Task: estimate the r2SCAN meta-GGA result for AuAsTe4 (space group No. 12) (under 1.5 GPa pressure).
Answer: unit cell dimension a 12.70 Å, cell length b 4.208 Å, c-axis lattice parameter 7.136 Å, density 8.201 g cm⁻³, average nearest-neighbor distance 2.843 Å and shortest center-to-vertex distance in the Te coordination polyhedron 2.817 Å

Q: What does r2SCAN meta-GGA give for Ti3Al (trititanium aluminide) (space group No. 59)?
A: The unit cell dimension a is 4.650 Å, the cell length b is 5.586 Å, the c-axis lattice parameter is 5.123 Å, the density is 4.257 g cm⁻³ and the average nearest-neighbor distance is 2.781 Å.
Measurements on Ti3Al (P63/mmc) find a density of 4.2 g/cm³.

Q: What does r²SCAN+D3(BJ) give for GaS (gallium(II) sulfide) (space group No. 160) (under biaxial strain of -1.5% in the (0001) plane)?
A: The unit cell dimension a is 3.523 Å, the c-axis lattice parameter is 23.39 Å, the density is 4.034 g cm⁻³, the average nearest-neighbor distance is 2.310 Å, the shortest center-to-vertex distance in the Ga coordination polyhedron is 2.310 Å and the largest Ga–ligand distance in the first coordination shell is 2.433 Å.
Experiment gives unstrained GaS (3-layer polytype, R3m) a = 3.601, c = 23.38 Å (powder, X-ray diffraction). Experiment gives unstrained GaS (hexagonal (lamellar), P63/mmc) a density of 3.86 g/cm³.

Q: What does r²SCAN+rVV10 give for HfZrSe3Te (space group No. 156)?
A: The unit cell dimension a is 3.814 Å, the c-axis lattice parameter is 12.75 Å, the density is 6.560 g cm⁻³ and the average nearest-neighbor distance is 2.714 Å.